Simulation summary

[r2SCAN+rVV10] SnGe3S4 (#156) (remark: doubtful: it relaxed to a cell whose proportions differ from the given one's by over 8%): average volume per atom = 25 Å^3/atom
[HSE06] Ge-II: average volume per atom = 19 Å^3/atom [experimental value: Ge (Fd-3m): volume 22.64 Å³/atom (298 K, diffraction)]
[MS-B86bl] Ca2Rh3Zn (#166): average volume per atom = 18 Å^3/atom
[HSE06] TlGeP (#156), using the AlGeP cell parameters: theoretical band gap = 0.8 eV
[HSE06] MgLu3O (#47), using the MgSc3O cell parameters: electronic DOS in a window of about ±0.2 eV centered on the Fermi energy = 0.500 states/eV per atom
[PBEsol] Pb2SnSeS2 (C2/c): lowest q = 0 optical phonon frequency ν_opt (minus sign if imaginary) = -75.70 cm^-1
[LDA] orthorhombic PdSi: electronic DOS in a window of about ±0.2 eV centered on the Fermi energy = 0.272 states/eV per atom
[LDA] RbRhO2 (R-3m): lowest q = 0 optical phonon frequency ν_opt (minus sign if imaginary) = 110.8 cm^-1
[rev-vdW-DF2] Co3Al (#225): average volume per atom = 11 Å^3/atom
[optB88-vdW] Ca3RhC4 (#12): theoretical band gap = 0.0 eV
[PBEsol] scheelite SrWO4 (I41/a): average volume per atom = 14 Å^3/atom
[LDA] WC-type ZrS: electronic DOS in a window of about ±0.4 eV centered on the Fermi energy = 0.230 states/eV per atom
[HSE06] In3GaAl3As7 (#160), using the In3GaAl3Sb7 cell parameters: theoretical band gap = 0.0 eV
[r2SCAN] Pt2MgGa (#123), using the Pt2AgGa cell parameters: average nearest-neighbor distance = 2.705 Å, Mg-site bond length averaged over the 12 nearest neighbours = 2.863 Å
[HSE06] ScZn2 (#191), (0001) biaxial strain, ε = -1%: lowest q = 0 optical phonon frequency ν_opt (minus sign if imaginary) = 115.3 cm^-1
[r2SCAN] Ba2Y2O5 (C2/m), -4.5% uniaxial strain along [100] (remark: without LO-TO splitting): highest phonon wavenumber at q = 0 (without LO–TO splitting) = 526 cm^-1
[PBEsol] AgCuIn2S4 (I-42m) (remark: without LO-TO splitting): highest phonon wavenumber at q = 0 (without LO–TO splitting) = 322 cm^-1
[r2SCAN] Lu2HfO5 (#15): lowest q = 0 optical phonon frequency ν_opt (minus sign if imaginary) = 83.34 cm^-1
[HISS] PtAl3 (#11) (remark: doubtful: the k-mesh, or the interpolation on it, may be too coarse): electronic DOS in a window of about ±0.2 eV centered on the Fermi energy = 0.234 states/eV per atom
[HSE06] Fr3CsBr4F4 (#38): theoretical band gap = 4.0 eV
[PBE0-1/3] SrPb2Se3 (#164): theoretical band gap = 2.4 eV
[SevenNet-0 (machine-learned potential)] Ag2In (#63), (001) biaxial strain, ε = -1.5%: lowest q = 0 optical phonon frequency ν_opt (minus sign if imaginary) = 40.28 cm^-1
[PBEsol] Sc3Ru2Cu (#123): ρ(300 K) = 10 uOhm cm
[MACE-MPA-0 (machine-learned potential)] YHfRuIr (#139): shear modulus (VRH average) = 64.11 GPa, polycrystalline Young's modulus (Hill) = 169.8 GPa, maximum zone-centre vibrational frequency of the computational cell = 188.2 cm^-1, E_mix (ref. YHfIr2 and YHfRu2, both P4/mmm) = -32.38 meV/atom, Hill-averaged Poisson ratio = 0.324, polycrystalline longitudinal elastic wave velocity vl = 4.443 km s⁻¹